Calculated properties

When Cu2InAlO4 [P2/m] (+1.5% uniaxial strain along [010], other dimensions held) is calculated with GGA-PBEsol, the mean nearest-neighbor separation is 1.888 Å, the minimum first-shell distance around Al is 1.900 Å and the maximum distance from Al to its first-shell neighbors is 1.997 Å.
When AgSb2AlTe5 [P3m1] is calculated with TPSS, the electronic density of states near the Fermi level (within about 0.2 eV) is 0.196 states/eV per atom.
When MnNiGa₂ [Fm3̄m] is calculated with GGA-PBE (remark: doubtful), the electronic density of states near the Fermi level (within about 0.2 eV) is 0.640 states/eV per atom.
We ran MACE-MPA-0 (machine-learned potential) on Li₆CS [P6̄m2] and found that its cell volume per atom is 12.1 A^3/atom.
When ZrFe4Al8 [I4/mmm] (spins ferromagnetic) is calculated with LAK, the magnetic moment per atom is 0.54 μ_B/atom.
We ran r²SCAN on GeSe2 [Fdd2] (+2.25% biaxial strain in the (001) plane) and found that its me* is 4.55 m_e.
We ran PET-OMAD-S (machine-learned potential) on W₂MoSi₆ [Fmmm] and found that its GH is 166.1 GPa and its isotropic Young's modulus in the Voigt–Reuss–Hill (VRH) scheme is 394.8 GPa.
When NbCrGe [P-62m] (+3% uniaxial strain along [0001]) is calculated with GGA-PBEsol, the cell length a is 6.623 Å, the lattice constant c is 3.423 Å, the volumetric mass density is 8.333 g/cm³, the mean nearest-neighbor separation is 2.504 Å, the minimum first-shell distance around Cr is 2.399 Å and the maximum distance from Cr to its first-shell neighbors is 2.918 Å.
We ran r²SCAN on LaAg [Pm3̄m] and found that its electronic density of states near the Fermi level (within about 0.2 eV) is 0.858 states/eV per atom and its average Fermi velocity is 5.292 10⁵ m/s.
We ran r²SCAN on Zn4Sn2SiGeN8 [P1] (-3% biaxial strain in the (001) plane) and found that its me* is 0.18 m_e.
We ran PBE+D3(BJ) on chromous bromide (CrBr₂) [P1̄] (-0.5% biaxial strain in the (001) plane) and found that its magnetic moment per atom is 0.00 μ_B/atom.
We ran GGA-PBE on alpha-gallium(III) phosphate [P3₁21] (+3% shear strain between [1-100] and [0001]) and found that its calculated bandgap energy is 4.39 eV. When unstrained GaPO4 (P3121) is measured, the band gap is 7.1 eV.
When TiPt₂NiSi₄ [Pm] (+0.8% biaxial strain in the (010) plane) is calculated with r²SCAN, the electronic density of states near the Fermi level (within about 0.2 eV) is 0.538 states/eV per atom.
We ran GGA-PBE on Re₂S₃Te [P3m1] and found that its electronic density of states near the Fermi level (within about 0.2 eV) is 0.723 states/eV per atom, its spin polarisation of the electronic states near the Fermi level is 17.38 % and its highest spin moment of any atom is 0.383 μ_B.
We ran GGA-PBEsol on In₂PSb [P3m1] and found that its cell volume per atom is 29.8 A^3/atom.
When rock-salt TiN [Fm-3m] (+1.2% biaxial strain in the (001) plane) is calculated with SevenNet-l3i5 (machine-learned potential) (remark: without LO-TO splitting), the highest Γ-point phonon frequency is 503 cm^-1.
We ran r²SCAN on HfTi₂Nb₂N₅ [R3m] and found that its cell volume per atom is 10.4 A^3/atom.
We ran PET-MAD-S 1.6 (machine-learned potential) on Au3Ag3Sn2 [Pmm2] and found that its ΔHf is 0.09 eV/atom.
When rutile chromium(IV) oxide [P4₂/mnm] (-1.6% biaxial strain in the (110) plane) is calculated with GGA-PBE, the magnetic moment per atom is 0.67 μ_B/atom. When unstrained CrO2 (rutile, P42/mnm) is measured, the saturation moment per atom is 0.67 μB (magnetization).
When Zr₄C₃N [Pm3̄m] is calculated with GGA-PBE, the ΔHf is -1.18 eV/atom.
We ran GFN1-xTB (tight binding) on GeCSi₆ [R3] (-3% biaxial strain in the (0001) plane) and found that its calculated bandgap energy is 0.00 eV.
We ran rev-vdW-DF2 on SnGeO₂ [Cmc2₁] (at 1.5 GPa) and found that its cell length a is 4.646 Å, its length of lattice vector b is 4.860 Å, its lattice constant c is 11.17 Å, its volumetric mass density is 5.883 g/cm³, its mean nearest-neighbor separation is 1.987 Å and its minimum first-shell distance around Sn is 2.156 Å.
When Sc2InN3 [P-3m1] is calculated with GGA-PBEsol (remark: doubtful: it includes the strain energy of another functional's geometry), the energy difference ΔE with respect to the C2/m arrangement having 50% dissimilar-atom pairs is -10.94 meV per atom.
When In₂AlAs₃ [P3m1] (-3% uniaxial strain along [1-100], other dimensions held) is calculated with GGA-PBEsol, the mean nearest-neighbor separation is 2.510 Å, the minimum first-shell distance around In is 2.569 Å and the maximum distance from In to its first-shell neighbors is 2.619 Å.